At the DFT (LDA) level, BN [P-6m2] shows a K0 of 156 GPa. In the lab, BN (zinc blende, F-43m) shows a bulk modulus of 400 GPa (Brillouin scattering). According to DFT-PBE, a neutral Te-site vacancy (V_Te) in a sheet of ordered PtSe1.5Te0.5 (24-atom cell, from the pure elements) has a formation energy E_f of 1.66 eV. According to DFT-PBEsol, the (100) orthorhombic NiGe surface (5.3 Å film) has a surface formation energy of 1.84 J/m2. At the DFT-PBEsol level, Mo-site In (In_Mo) (site 1 of 2) in delta-MoN [P63mc] (1 in 16) shows a DOS near EF (about ±0.4 eV) of 0.398 states/eV per atom.